DFT results

trigonal B1 In1 N2 in P3m1, trigonal
functional: LAK
remark: without LO-TO splitting
top optical phonon: 1155 cm⁻¹

WS₂ (tungsten disulphide), 2D form, -0.5% uniaxial strain along the shortest lattice vector
functional: GFN1-xTB (tight binding)
remark: without LO-TO splitting
top optical phonon: 451 cm⁻¹

tetragonal Au1 Hf2 in I4/mmm, tetragonal, +4.5% (001) biaxial strain
functional: revPBE
remark: without LO-TO splitting
top optical phonon: 160 cm⁻¹

Sc2Ge2Se5 in P-3m1
functional: rVV10
remark: without LO-TO splitting
top optical phonon: 264 cm⁻¹

rhombohedral Ga1 In2 O6 Sc1 in R3, rhombohedral
functional: MACE-MPA-0 (machine-learned potential)
remark: without LO-TO splitting
top optical phonon: 597 cm⁻¹

monoclinic Ge1 O6 Ti2 in C2, monoclinic
functional: rigid-ion Morse (force field)
remark: doubtful; without LO-TO splitting
top optical phonon: 1006 cm⁻¹

wurtzite GaN in P63mc, +1% uniaxial strain along [11-20]
functional: PBEsol
remark: without LO-TO splitting
top optical phonon: 675 cm⁻¹
experiment: unstrained GaN (P63mc): highest zone-centre phonon = 692 cm⁻¹ (300 K, inelastic x-ray scattering)

Zr2N2S in P-3m1
functional: PBEsol
remark: without LO-TO splitting
top optical phonon: 593 cm⁻¹

rhombohedral Mg1 O2 Zn1 in R3m, rhombohedral, (0001) in-plane biaxial strain of +2.4%, no out-of-plane cell relaxation
functional: PBEsol
remark: without LO-TO splitting
top optical phonon: 511 cm⁻¹

GaSe (gallium(II) selenide), 2D form, -0.8% uniaxial strain along the shortest lattice vector
functional: PBEsol
remark: without LO-TO splitting
top optical phonon: 314 cm⁻¹

cubic strontium titanium oxide in Pm3̄m, cubic, ε_[001] = +3%, uniaxial
functional: PET-OMat-S (machine-learned potential)
remark: without LO-TO splitting
top optical phonon: 509 cm⁻¹
experiment: unstrained SrTiO3 (cubic perovskite, Pm-3m): highest zone-centre phonon = 544 cm⁻¹ (single crystal, 300 K, infrared ellipsometry)

Mg2Cu3O5 in R3m
functional: SevenNet-0 (machine-learned potential)
remark: without LO-TO splitting
top optical phonon: 505 cm⁻¹

Ti2InC in P63/mmc, at 9 GPa
functional: PBEsol
remark: without LO-TO splitting
top optical phonon: 688 cm⁻¹

LaScO3 in P3m1
functional: MACE-MPA-0 (machine-learned potential)
remark: without LO-TO splitting
top optical phonon: 560 cm⁻¹

BaAg2TiSe4 in I222
functional: PET-MAD-S 1.6 (machine-learned potential)
remark: without LO-TO splitting
top optical phonon: 324 cm⁻¹

wurtzite aluminum nitride in P6₃mc, hexagonal, -2% (0001) biaxial strain
functional: PBEsol
remark: without LO-TO splitting
top optical phonon: 733 cm⁻¹
experiment: AlN (F-43m): highest zone-centre phonon = 646 cm⁻¹ (film, infrared spectroscopic ellipsometry)